DFT results

formula; symmetry; case; experiment; method; remark; result
SeTeZr; #156; free-standing 2D crystal, 2 layers thick; -; PBEsol; doubtful; workfunction 5.06 eV
Pb2Se2SnTe (100); #44; film thickness 8.7 Å; -; PBE; -; ionization potential (IP) 4.33 eV
zirconium boride (ZrB12); #225; (001) facet, film thickness 7.4 Å; bulk ZrB12 (Fm-3m): band gap 0 eV (a metal, no gap); LDA; -; theoretical E_gap 0.00 eV
Co4NiSi10; C2/m; -; -; LDA; -; DOS near E_F (about ±0.4 eV) 0.287 states/eV per atom